Calculated properties

crystal; space group; case; lab value; functional; remark; result
rhombohedral LaSr4; R-3m, #166; -; -; HSE06; -; lowest optical phonon at the zone centre (negative if imaginary) 62.55 cm⁻¹
CaRuZn2; P4/mmm; -; -; HSE12+SOC; -; lowest optical phonon at the zone centre (negative if imaginary) 136.8 cm⁻¹
trigonal Sn3S3Se2Te; P3m1, #156; -; -; rVV10; -; energy of formation -0.33 eV per atom
trigonal Ta4W5; P-3m1, #164; -; -; HSE06; -; density of states within about 0.2 eV of the Fermi level 0.525 states/eV per atom
hexagonal NaGeSb; P63mc, #186; -; -; r²SCAN; without LO-TO splitting; top optical phonon 226 cm⁻¹
tetragonal Hf2PdCu2; I4/mmm, #139; -; -; HSE06; -; density of states within about 0.2 eV of the Fermi level 0.699 states/eV per atom
AuIn2; P4/mmm; on the lattice of PdIn2; -; GGA-PBEsol; -; resistivity times mean free path, ρλ (along c) 16.51 10⁻¹⁶ Ω m²
rhombohedral CoAl4; R-3m, #166; -; -; EAM (force field); without LO-TO splitting; top optical phonon 292 cm⁻¹
MgBeSbH; P3m1; -; -; TASK; -; calculated band gap 0.00 eV
cubic SrCd3O4; Pm-3m, #221; -; -; r²SCAN; -; lowest optical phonon at the zone centre (negative if imaginary) 97.70 cm⁻¹
c-boron nitride; -; strained +2.25% in shear between [110] and [001]; unstrained BN (cubic, F-43m): band gap 6.4 eV; HSE06; -; calculated band gap 5.86 eV
D022 TaPd3; I4/mmm, #139; -; -; LDA; without LO-TO splitting; top optical phonon 225 cm⁻¹
tetragonal ScPt2Zn; I4/mmm, #139; under uniaxial strain of -2.25% in the [100] direction; -; SCAN+rVV10; -; volume 15.1 Å³ per atom
trigonal tin monosulfide; P3m1, #156; +0.75% isotropic strain within the (0001) plane; unstrained SnS (orthorhombic, Pnma): band gap 1.08 eV; LDA (VWN); -; calculated band gap 0.23 eV
D019 Fe3Sn; -; -; saturation moment per atom 1.7 μB (single crystal, 2 K, SQUID magnetometry); LDA; -; net moment 1.52 μB per atom
orthorhombic Rb2NbCl3F; Immm, #71; -; -; HSE06; -; calculated band gap 0.00 eV
monoclinic ZnN2F2; C2/m, #12; at 1 gigapascals; -; r2SCAN+D3(BJ); -; volume 13.2 Å³ per atom
tetragonal Sc2RuMg; P4/mmm, #123; at 1.5 gigapascals; -; r²SCAN; without LO-TO splitting; top optical phonon 290 cm⁻¹
monoclinic Be2Sn2PAs3; C2, #5; -; -; GGA-PBEsol; -; volume 21.3 Å³ per atom
trigonal Sc2YAlN4; P3m1, #156; -; -; r²SCAN; without LO-TO splitting; top optical phonon 701 cm⁻¹
hexagonal manganese diboride; P63/mmc, #194; -; MnB2 (P6/mmm): ordered moment 2.6 μB (for Mn, 77 K); r2SCAN+rVV10; -; "density of states within about 0.4 eV of the Fermi level 0.396 states/eV per atom; spin polarisation near the Fermi level 25.21 %; largest spin moment on one atom 1.965 μB"
rhombohedral GeSi6C; R3m, #160; -; -; LDA; -; density of states within about 0.2 eV of the Fermi level 0.040 states/eV per atom
orthorhombic MgCr2O5; Cmcm, #63; -; -; r²SCAN; -; volume 12.4 Å³ per atom
rhombohedral Ca2Co3Au; R-3m, #166; +2% (10-10) biaxial strain, out-of-plane dimension fixed; -; CHGNet 0.3.0 (machine-learned potential); -; lowest optical phonon at the zone centre (negative if imaginary) -119.3 cm⁻¹